{"compound": "Ga2GeSiO7 (0 1 0) surface", "space_group": "Cm", "system": "8.2 Å film", "method": "DFT-PBE", "computed smallest direct gap [eV]": 2.970}
{"compound": "PbSnS2 (0 1 0) surface", "space_group": "Amm2", "system": "10.3 Å film", "method": "rev-vdW-DF2", "electron affinity [eV]": 4.1}
{"compound": "Hf2V2GeSi", "space_group": "P4mm", "system": "vanadium-site Zr (Zr_V), 1 in 8", "method": "DFT-r2SCAN", "remark": "doubtful: it includes the strain energy of another functional's geometry", "substitution energy [eV]": 0.6}
{"compound": "NbMoAl10", "space_group": "R-3", "system": "neutral Mo-on-Al antisite (Mo_Al) (next to 9 Al and 3 Nb), 48-atom cell", "method": "DFT-PBE", "density of states within about 0.4 eV of the Fermi level [states/eV per atom]": 0.277}
{"compound": "HfZrN2 (1 1 0) surface", "space_group": "P4/mmm", "system": "6.8 Å film", "method": "DFT (LDA)", "remark": "doubtful: it includes the strain energy of another functional's geometry", "surface energy [J/m²]": 1.9}
{"compound": "TiCoBi (1 1 0) surface", "space_group": "F-43m", "system": "4.2 Å film", "method": "DFT (LDA)", "ionization energy [eV]": 4.4}
{"compound": "Ta2O5", "space_group": "Pmmn", "method": "DFT-PBEsol", "volume [Å³ per atom]": 14, "experiment": "Ta2O5 (Pmmm): volume 12.73 Å³/atom (diffraction)"}
{"compound": "orthorhombic W2C", "method": "DFT-PBEsol", "density of states within about 0.4 eV of the Fermi level [states/eV per atom]": 0.475}